compound & space group & functional & calculated band gap [eV] & measured \\
\hline
Sb2POF13 & P21/c & DD-r2SCANH with spin-orbit coupling & 11.17 & - \\
S8 Ta5 & C2/m & r2SCAN+rVV10 & 0.00 & - \\
double perovskite Sr$_2$CaMoO$_6$ & - & DFT-HSE06 & 3.78 & band gap = 2.7 eV (powder, diffuse reflectance) \\
Al2 S5 Zn2 & C2 & DD-RSH-CAM with spin-orbit coupling & 4.57 & - \\
Ge1 In2 Li2 Se6 & Cc & DFT-r2SCAN & 1.67 & band gap = 2.3 eV \\
P2 Pd1 Rb2 & Cmcm & DFT-HSE06 & 1.77 & - \\
Br8 Hg3 Rb2 & C2/m & DFT-HSE06 & 3.48 & - \\
Ca1 Fe2 O4 & Cmcm & r2SCAN+U+rVV10 & 2.08 & Ca1 Fe2 O4 (Pnma): band gap = 1.9 eV (p-type) \\